- LiSnMoF₆ (space group P3̄1c): r2SCAN+U (remark: the magnetic order is undecided) largest atomic moment 1.76 μB, magnetisation 0.27 T, lead of parallel spins over the best other order 0.0 meV per magnetic atom
- FeO (space group Immm): r2SCAN+U (remark: the magnetic order is undecided) largest atomic moment 3.45 μB, magnetisation 0.00 T [lab value: FeO (Fm-3m): ordered moment 4.03 μB (for Fe, for the composition Fe₀.₉₉O, at 8 K, by neutron diffraction, on a powder)]
- MnCo (space group Pm3̄m): r2SCAN largest atomic moment 3.02 μB, magnetisation 2.05 T, size of the spin polarisation at Fermi level 85 %, lead of parallel spins over the best other order 48 meV per magnetic atom
- FeCoSi₄ (space group Cmce): r2SCAN largest atomic moment 0.74 μB, magnetisation 0.15 T, size of the spin polarisation at Fermi level 93 %, lead of parallel spins over the best other order 46 meV per magnetic atom
- Ni₂Al₂Ge₂O₉ (space group P3̄c1): r2SCAN+U largest atomic moment 1.66 μB, magnetisation 0.00 T, lead of parallel spins over the best other order -4 meV per magnetic atom
- CuMoO₄ (copper molybdate) (space group C2/m): r2SCAN+U largest atomic moment 0.74 μB, magnetisation 0.00 T, lead of parallel spins over the best other order -4 meV per magnetic atom
- VH (space group Cccm): r2SCAN largest atomic moment 1.14 μB, size of the spin polarisation at Fermi level 0.00 %
- Hf₂Ti₂Nb₇Co (space group P4/mmm): r2SCAN (remark: the magnetic order is undecided) largest atomic moment 1.39 μB, magnetisation 0.00 T, size of the spin polarisation at Fermi level 0.00 %, lead of parallel spins over the best other order -0.4 meV per magnetic atom
- Ac₄IrCSeI (space group C2/m): r2SCAN (remark: the magnetic order is undecided) largest atomic moment 0.14 μB, magnetisation 0.01 T, size of the spin polarisation at Fermi level 17 %, lead of parallel spins over the best other order 0.0 meV per magnetic atom
- CsSb₂O₆ (space group Fd3̄m): r2SCAN+rVV10 largest atomic moment 0.16 μB, magnetisation 0.08 T, size of the spin polarisation at Fermi level 100 %, lead of parallel spins over the best other order 16 meV per magnetic atom
- Ti₂Ta (space group P6/mmm): r2SCAN+rVV10 largest atomic moment 0.72 μB, magnetisation 0.00 T, size of the spin polarisation at Fermi level 0.00 %, lead of parallel spins over the best other order -30.2 meV per magnetic atom
- Hf₅PtBi₂ (space group I4/mcm): r2SCAN+rVV10 (remark: the magnetic order is undecided) largest atomic moment 0.12 μB, magnetisation 0.07 T, size of the spin polarisation at Fermi level 17 %, lead of parallel spins over the best other order 2 meV per magnetic atom
- Cs₂Ni₂W₃O₁₂ (space group P2₁3): r2SCAN (remark: the magnetic order is undecided) largest atomic moment 1.69 μB, magnetisation 0.00 T, lead of parallel spins over the best other order -2 meV per magnetic atom
- ZrTi₂O₃ (space group P6̄2m): r2SCAN+U largest atomic moment 0.72 μB, magnetisation 0.00 T, size of the spin polarisation at Fermi level 0.00 %, lead of parallel spins over the best other order -68 meV per magnetic atom
- Cs₅NiO₂(O₂)₂ (space group P1̄): r2SCAN+U (remark: the magnetic order is undecided) largest atomic moment 0.84 μB, magnetisation 0.04 T, lead of parallel spins over the best other order 0.0 meV per magnetic atom
- MnFeNi₆ (space group Fm3̄m): r2SCAN largest atomic moment 3.51 μB, magnetisation 1.44 T, size of the spin polarisation at Fermi level 30 %, lead of parallel spins over the best other order 108 meV per magnetic atom
- FeNiPt (space group Imm2): r2SCAN largest atomic moment 3.24 μB, magnetisation 1.26 T, size of the spin polarisation at Fermi level 44 %, lead of parallel spins over the best other order 57 meV per magnetic atom
- YNiO3 (space group P21/c): r2SCAN+U largest atomic moment 1.48 μB, magnetisation 0.22 T, lead of parallel spins over the best other order 29 meV per magnetic atom [lab value: ordered moment 0.7 μB (monoclinic distorted perovskite, insulating state, powder, for Ni)]
- Sr₂ZnF₂ (space group I4/mmm): r2SCAN largest atomic moment 0.17 μB, magnetisation 0.00 T, size of the spin polarisation at Fermi level 0.00 %, lead of parallel spins over the best other order -24 meV per magnetic atom
- VF₄ (vanadium tetrafluoride) (space group Pmna): r2SCAN+U+rVV10 largest atomic moment 0.75 μB, magnetisation 0.00 T, lead of parallel spins over the best other order -8 meV per magnetic atom
- Ba₃FeMo₂O₉ (space group P4/mmm): r2SCAN largest atomic moment 3.78 μB, magnetisation 0.00 T, size of the spin polarisation at Fermi level 0.00 %, lead of parallel spins over the best other order -162 meV per magnetic atom
- CuNi8F24 (space group P1): r2SCAN (remark: the magnetic order is undecided) largest atomic moment 1.73 μB, magnetisation 0.16 T, size of the spin polarisation at Fermi level 100 %, lead of parallel spins over the best other order -28 meV per magnetic atom
- Ti₄Pt₄AlGe₃ (space group P4̄3m): r2SCAN largest atomic moment 0.22 μB, magnetisation 0.04 T, size of the spin polarisation at Fermi level 0.00 %
- CuZnFe2S4 (space group I-42m): r2SCAN largest atomic moment 3.31 μB, magnetisation 0.00 T, size of the spin polarisation at Fermi level 0.00 %, lead of parallel spins over the best other order -233.4 meV per magnetic atom
- BiMnTiO₅ (space group Pbam): r2SCAN+U largest atomic moment 3.32 μB, magnetisation 0.00 T, lead of parallel spins over the best other order -19 meV per magnetic atom
- NiS (nickel(II) sulfide) (space group Pm3̄m): r2SCAN (remark: the magnetic order is undecided) largest atomic moment 0.25 μB, magnetisation 0.09 T, size of the spin polarisation at Fermi level 46 %, lead of parallel spins over the best other order 2 meV per magnetic atom [lab value: NiS (NiAs type, P63/mmc): ordered moment 1.66 μB (for Ni, 4.2 K, neutron diffraction)]
- TiV₄MoSi₂ (space group P4̄m2): r2SCAN (remark: the magnetic order is undecided) largest atomic moment 0.23 μB, magnetisation 0.15 T, size of the spin polarisation at Fermi level 15 %, lead of parallel spins over the best other order 0.0 meV per magnetic atom
- KTa₃Te₃ (space group P6₃/m): r2SCAN+rVV10 largest atomic moment 0.36 μB, magnetisation 0.00 T, size of the spin polarisation at Fermi level 0.00 %, lead of parallel spins over the best other order -27 meV per magnetic atom
- Zr₂Co₆B (space group Fm3̄m): r2SCAN largest atomic moment 0.71 μB, magnetisation 0.31 T, size of the spin polarisation at Fermi level 85 %, lead of parallel spins over the best other order 17 meV per magnetic atom
- FeCrWO6 (space group P312): r2SCANh largest atomic moment 3.95 μB, magnetisation 0.26 T, lead of parallel spins over the best other order -81 meV per magnetic atom
- Co3PtAl4 (space group P4/mmm): r2SCAN (remark: the magnetic order is undecided) largest atomic moment 1.05 μB, magnetisation 0.04 T, size of the spin polarisation at Fermi level 11 %, lead of parallel spins over the best other order -16 meV per magnetic atom
- PbRe₂O₆ (space group R3̄m): r2SCAN+rVV10 (remark: the magnetic order is undecided) largest atomic moment 0.47 μB, magnetisation 0.00 T, size of the spin polarisation at Fermi level 0.00 %, lead of parallel spins over the best other order -5 meV per magnetic atom